| Formula | Symmetry | System | Theory | Calculated energy band gap [eV] | lab value |
|---|---|---|---|---|---|
| ZrTi5N4O6 | Cm, #8 | - | r²SCAN | 1.98 | - |
| TaNbO5 | Pmm2, #25 | +2% biaxial strain in the (100) plane | HSE06@PBE | 4.13 | - |
| MgSnSSe | R3m, #160 | - | GGA-PBEsol | 0.36 | - |
| Ga2AlP3 | I-4m2 | at 8 GPa | PBE0@PBE | 2.77 | - |
| Cd2ZnSe3 | P3m1, #156 | - | HSE06@PBE | 1.49 | Cd2ZnSe3 (alloy, P63mc): band gap = 1.99 eV (295 K, photoluminescence) |
| Cu2PbO2 | C2/c | - | GLLB-SC | 2.44 | band gap = 1.7 eV (powder, optical measurement) |
| AlB2N3 | Cmc2_1, #36 | at 16 GPa | HSE06@PBE | 5.75 | - |
| Hf4Zr3C3N4 | I4mm, #107 | +2% uniaxial strain along [100] | GGA-PBE | 0.00 | - |
| ZrTiTe4 | - | nanosheet, +1.5% biaxial strain in its plane | WC | 0.00 | - |
| LiI | Fm-3m | at 1 GPa | PW91 | 4.38 | LiI (NaCl structure, Fm-3m) at ambient pressure: band gap = 6.1 eV |
| HgZn5Te6 | Cm, #8 | -3% biaxial strain in the (100) plane, other dimensions held | DFT-LDA | 0.96 | - |
| Cu2GaAlO4 | P-3m1, #164 | - | PBE0 | 3.43 | CuAl0.5Ga0.5O2 (alloy, R-3m): band gap = 2.84 eV (optical absorption) |